Na2Ga2SiGe3O12 (space group #1) by MACE-MPA-0 (machine-learned potential) -> transverse wave speed cT in a polycrystalline solid 3.363 km s⁻¹, Debye temperature (elastic) 491.0 K
TaNb (space group #221) by r²SCAN -> transverse wave speed cT in a polycrystalline solid 2.033 km s⁻¹, Debye temperature (elastic) 259.7 K; vs measured: TaNb (alloy, Im-3m): Debye temperature 239 K (calorimetric, T³ term of normal-state heat capacity)
Pt5Au3 (space group I4/mmm) by EAM (force field) -> transverse wave speed cT in a polycrystalline solid 1.545 km s⁻¹, Debye temperature (elastic) 202.7 K
FeCu5PtNi (space group #38) by PET-OMat-S (machine-learned potential) -> transverse wave speed cT in a polycrystalline solid 2.296 km s⁻¹, Debye temperature (elastic) 332.6 K
Sn7Ge (space group #215) by GFN1-xTB (tight binding) -> transverse wave speed cT in a polycrystalline solid 1.698 km s⁻¹, Debye temperature (elastic) 178.4 K
Sc4InN5 (space group #12) by PBEsol -> transverse wave speed cT in a polycrystalline solid 5.161 km s⁻¹, Debye temperature (elastic) 753.9 K
IrRuSe4 (space group P21/c) by MACE-MPA-0 (machine-learned potential) -> transverse wave speed cT in a polycrystalline solid 3.330 km s⁻¹, Debye temperature (elastic) 417.4 K
MgZnAl4O8 (space group #216) by MACE-MPA-0+D3(BJ) (machine-learned potential) -> transverse wave speed cT in a polycrystalline solid 5.006 km s⁻¹, Debye temperature (elastic) 783.5 K